With MS2, we obtain for Nd3Ga3Ge2O10S3 (P-62c, #190) a formation energy of -2.21 eV/atom. Calculations on CdSiP2 (I-42d, #122) with PBE+D3 yield a highest phonon at Γ with LO-TO splitting of 505 cm⁻¹. With PBE+U, we obtain for GdFeO3 (Pnma, #62) a spin moment of Gd of 6.79 μB and a spin moment of Fe of 3.83 μB. In the lab, NbI5 (P-1) shows a = 7.591, b = 10.322, c = 6.977 Å (X-ray diffraction, on the paper's own axes). With GGA-PBE, we obtain for NbI5 (P-1, #2) a lattice constant a of 7.648 Å, a lattice constant b of 8.173 Å, a lattice constant c of 10.764 Å, a cell angle α of 109.59 degrees, a cell angle β of 91.02 degrees and a cell angle γ of 115.83 degrees. As measured, Zr3Au (Pm-3n) has a = 5.486 Å (diffraction). With r2SCAN-L, we obtain for A15 Zr3Au a lattice constant a of 5.524 Å. Experiment gives SrB4O7 (Pmn21) a = 10.711, b = 4.427, c = 4.235 Å (diffraction, on the paper's own axes). With PBE+D3, we obtain for SrB4O7 (Pmn2_1, #31) a lattice constant a of 10.747 Å, a lattice constant b of 4.440 Å and a lattice constant c of 4.251 Å. In experiments on Er (P63/mmc), a = 3.559, c = 5.585 Å (hcp, 297 K). With vdW-DF3-opt2, we obtain for hcp Er a lattice constant a of 3.527 Å and a lattice constant c of 5.472 Å. With G0W0 from HSE06, we obtain for triclinic CuWO4 (on the r2SCAN structure) a calculated least direct gap of 4.27 eV. As measured, LiInS2 (Pna21) has a band gap of 3.56 eV (298 K). With B3LYP, we obtain for β-NaFeO2-type LiInS2 (on the r2SCAN structure) a calculated band gap of 3.61 eV. As measured, ZnCr2Se4 (Fd-3m) has a band gap of 1.3 eV (295 K, optical). Calculations on spinel ZnCr2Se4 with r2SCANh yield a calculated band gap of 1.28 eV. When Cs2AgBiBr6 (Fm-3m) is measured, the smallest direct gap is 2.5 eV (film, optical absorption). With G0W0 from r2SCAN, plus r2SCAN's shift by spin-orbit coupling, we obtain for Cs2AgBiBr6 double perovskite (on the r2SCAN+rVV10 structure) a calculated least direct gap of 3.01 eV. In experiments on Ba2GdInSe5 (Cmc21), a = 4.269, b = 18.79, c = 13.269 Å (153 K, diffraction, on the paper's own axes). Calculations on Ba2GdInSe5 (Cmc2_1, #36) with GGA-PBE yield a lattice constant a of 4.323 Å, a lattice constant b of 19.191 Å and a lattice constant c of 13.457 Å. Experiment gives Ca4PrO(BO3)3 (Cm) a = 8.135, b = 16.067, c = 3.602 Å (295 K, powder XRD, on the paper's own axes). With HSE, we obtain for Ca4PrO(BO3)3 (Cm) a lattice constant a of 8.149 Å, a lattice constant b of 16.039 Å, a lattice constant c of 3.621 Å and a cell angle β of 101.47 degrees. In the lab, IrSi3 (P63mc) shows a = 4.35, c = 6.63 Å (hexagonal). With r2SCAN+D3, we obtain for IrSi3 (P63mc) a lattice constant a of 4.710 Å and a lattice constant c of 6.325 Å. As measured, TmPO4 (I41/amd) has a formation enthalpy of -1965 kJ/mol (powder, 298.15 K, oxide-melt solution calorimetry). With RPBE, we obtain for TmPO4 (I41/amd) a formation energy of -2.85 eV/atom. Experimentally, Rh2VSn (I4/mmm) has a = 4.062, c = 7.291 Å (tetragonally distorted Heusler). Calculations on Rh2VSn (I4/mmm, #139) with r2SCANh yield a lattice constant a of 4.174 Å and a lattice constant c of 6.982 Å. Experiment gives ZrSe3 (P21/m) a volume of 23.74 Å³/atom (diffraction). Calculations on ZrSe3 (P2_1/m, #11) with RPBE yield a volume of 30.5 Å³/atom. As measured, ZnCr2O4 (Fd-3m) has a formation enthalpy of -1550 kJ/mol (298 K, thermochemical tables). Calculations on spinel ZnCr2O4 with LDA yield a formation energy of -2.07 eV/atom. Calculations on KOs2O6 (Fd-3m) with HSEsol yield a formation energy of -1.13 eV/atom. When PtPb (P63/mmc) is measured, a = 4.25, c = 5.46 Å (NiAs type (B8)). Calculations on PtPb (P6_3/mmc, #194) with r²SCAN yield a lattice constant a of 4.328 Å and a lattice constant c of 5.531 Å. Calculations on Bi2MoO6 (P21/c) with r2SCANh yield a formation energy of -1.70 eV/atom. When PtSb2 (Pa-3) is measured, the volume is 22.28 Å³/atom (diffraction). Calculations on pyrite-type PtSb2 (Pa-3) with vdW-DF2 yield a volume of 26.4 Å³/atom. In experiments on HgIn2S4 (Fd-3m), the smallest direct gap is 1.75 eV (optical reflection). Calculations on HgIn2S4 thiospinel with HSE06, corrected for spin-orbit coupling yield a calculated least direct gap of 1.69 eV. With HSE, we obtain for bertrandite (Be4Si2O7(OH)2) a calculated least direct gap of 7.89 eV. As measured, K3NaSn3Se8 (tetragonal) has a band gap of 2.2 eV. Calculations on K3NaSn3Se8 (P4/nbm) (on the r2SCAN+rVV10 structure) with CAM-B3LYP yield a calculated band gap of 4.98 eV. Calculations on YNiAl (P-62m) with PET-OMat (a learned potential that was trained on PBE), at its own relaxed structure and not DFT's yield a formation energy of -0.61 eV/atom. Measurements on InF3 (R-3c) find a band gap of 8.2 eV. Calculations on InF3 (R-3c, #167) with PBE0 yield a calculated least direct gap of 7.08 eV. Measurements on LaIn3 (Pm-3m) find a formation enthalpy of -49.94 kcal/mol (AuCu3 type, 298 K, DTA). With B3LYP, we obtain for LaIn3 (Pm-3m, #221) a formation energy of -0.53 eV/atom. In experiments on Mo5Si3 (I4/mcm), a = 9.59, c = 4.87 Å (D8m). With r2SCAN0, we obtain for tetragonal Mo5Si3 (I4/mcm, #140) a lattice constant a of 9.593 Å and a lattice constant c of 4.857 Å. As measured, Ru2Si3 (Pbcn) has a volume of 13.45 Å³/atom (diffraction). Calculations on orthorhombic Ru2Si3 with HSE06+D3 yield a volume of 13.1 Å³/atom. With r2SCAN, corrected for spin-orbit coupling, we obtain for KAg2SbS4 (I-42m, #121) a formation energy of -0.49 eV/atom. Experimentally, ScRh (Pm-3m) has a volume of 16.45 Å³/atom (diffraction). With BEEF-vdW, we obtain for B2 ScRh (Pm-3m, #221) a volume of 17.0 Å³/atom.